First-principles data

When an arsenic dopant on a silicon site (As_Si) (next to 5 Si and 5 Ti) in Ti₂GeSi₃ [C2] (16.7% As) is calculated with PW91, the density of states within about 0.4 eV of the Fermi energy is 0.334 states/eV per atom.

We ran DFT (PBE) on ZnCd3SSeTe2 [Pmm2] and found that its V/N is 30.2 A^3/atom.

We ran PET-OMat-S (machine-learned potential) on the (010) surface of SnPbSi3CGe4 [Cm] (7.8 Å film) and found that its surface energy σ is 0.51 J/m^2.

We ran DFT (PBEsol) on a neutral native oxygen interstitial (Oᵢ) in ScInGa₂O₆ [R3] (40-atom cell) and found that its theoretical largest eigenvalue gap in the neighborhood of the Fermi level is 2.476 eV and its theoretical highest occupied to lowest unoccupied eigenvalue gap is 2.476 eV.

When the (110) surface of Li₂AuGa [F4̄3m] (8.7 Å film) is calculated with DFT-LDA, the density of states within about 0.2 eV of the Fermi energy is 0.292 states/eV per atom.

When the (110) surface of VNiSi [F4̄3m] (3.8 Å film) is calculated with DFT (PBEsol) (remark: doubtful), the density of states within about 0.2 eV of the Fermi energy is 0.425 states/eV per atom and the spin polarization ratio near the Fermi energy is 45.57 %.

We ran PBE+D3(BJ) on a 2D sheet of Li₂ReCl₆ [R3̄] (1 layer) and found that its magnetic moment per atom is 0.33 μ_B/atom.

When cesium silver bismuth iodide [Fm3̄m] is calculated with PET-OMAD-S (machine-learned potential), the V/N is 42.5 A^3/atom.

We ran PET-OMat-S (machine-learned potential) on Mg substituting for Bi in CuBi [P63/mmc] (1 in 16) and found that its substitution energy E_sub is -0.25 eV.

We ran SevenNet-0 (machine-learned potential) on calcium hydride [Fm3̄m] and found that its V/N is 13.2 A^3/atom. As measured, CaH2 (Pnma) has a volume of 12.25 Å³/atom (150 K, diffraction).

When a magnesium dopant on a lithium site (Mg_Li) in lithium selenogallate [I4̄2d] (1 in 8) is calculated with PBEsol+D3, the theoretical largest eigenvalue gap in the neighborhood of the Fermi level is 1.960 eV and the theoretical highest occupied to lowest unoccupied eigenvalue gap is 0.000 eV. As measured, undoped LiGaSe2 (I-42d) has a band gap of 3.4 eV (powder, optical band gap).

We ran RPBE on ScGaAl2O6 [R3] (remark: doubtful) and found that its hole effective mass mh* harmonically averaged over directions is 4.211 m_e.

We ran DFT (PBEsol) on the (001) surface of YB12 [Fm-3m] (3.7 Å film) and found that its density of states within about 0.2 eV of the Fermi energy is 0.371 states/eV per atom.

We ran hybrid DFT (HSE06) on MgCd₂O₃ [P3m1] and found that its theoretical direct band gap is 1.607 eV.

We ran DFT (PBEsol) on the (010) surface of Sb₄SeTe₅ [Cm] (4.2 Å film) and found that its ionisation energy is 4.85 eV.

We ran DFT (PBE) on Si₂GeC [P4̄m2] and found that its density of states within about 0.4 eV of the Fermi energy is 0.213 states/eV per atom.

We ran RPBE+D3 on a 2D sheet of BiSb₃Se₃Te₃ [Cm] (1 layer) (remark: doubtful) and found that its electron affinity χ is 4.13 eV.

When WPN [P3m1] is calculated with DFT (PBEsol), the density is 10.43 g/cc, the average nearest-neighbour interatomic distance is 1.837 Å, the average distance from N to the nearest atom is 1.682 Å and the average distance from P to the nearest atom is 1.682 Å.

We ran DFT-LDA on the (112̄0) surface of In₂GaAlSb₄ [P3m1] (6.7 Å film) and found that its theoretical direct band gap is 0.571 eV.

We ran DFT (PBE) on the (110) surface of cubic zirconium mononitride (9.8 Å film) and found that its average nearest-neighbour interatomic distance is 2.219 Å, its slab thickness between the outermost nuclei is 7.952 Å and its shortest nearest-neighbor distance is 2.179 Å.

We ran DFT-LDA on a magnesium dopant on a gallium site (Mg_Ga) in β-HGaO₂ (1 in 8) (remark: doubtful: it includes the strain energy of another functional's geometry) and found that its substitution energy E_sub is 0.59 eV.

We ran DFT (PBEsol) on the (001) surface of Al4GeO8 [C2/m] (22.7 Å film) and found that its theoretical Eg is 2.10 eV.

We ran hybrid DFT (HSE06) on a germanium dopant on an aluminum site (Ge_Al) (site 1 of 2) in rhombohedral aluminium carbide (1 in 16) and found that its theoretical largest eigenvalue gap in the neighborhood of the Fermi level is 1.954 eV and its theoretical highest occupied to lowest unoccupied eigenvalue gap is 0.000 eV. In experiments on undoped Al4C3 (R-3m), the band gap is 3.0 eV (approximate value).

We ran DFT (PBE) on the (100) surface of VNbO₄ [Imm2] (8.0 Å film) and found that its WF is 4.33 eV.

We ran DFT-LDA on akimotoite (magnesium metasilicate) and found that its effective mass of electrons is 0.41 m_e.

When the (110) surface of YScN₂ [P4/mmm] (7.1 Å film) is calculated with DFT (PBE), the electron affinity χ is 2.98 eV.

When a (001) slab of nickel monosilicide (about 9 Å thick) is calculated with DFT (PBE), the WF is 4.71 eV.

When ScYO₃ [R3c] is calculated with DFT-LDA, the V/N is 12.3 A^3/atom.

When the (0001) surface of TiW₄ [R3̄m] (9.2 Å film) is calculated with EAM (force field), the surface energy σ is 3.30 J/m^2.

When CaAgP [P-62m] is calculated with PET-OMat-S (machine-learned potential), the V/N is 20.2 A^3/atom. As measured, it has a volume of 19.93 Å³/atom (diffraction).

We ran optB88-vdW on the (101̄0) surface of titanium monoselenide [P6₃/mmc] (11.6 Å film) (remark: doubtful: it includes the strain energy of another functional's geometry) and found that its surface energy σ is 1.05 J/m^2.

We ran r2SCAN+rVV10 on a neutral W vacancy in hP12-WB2 [P63/mmc] (48-atom cell, B-rich) (remark: doubtful: it includes the strain energy of another functional's geometry) and found that its ΔEf is 1.20 eV.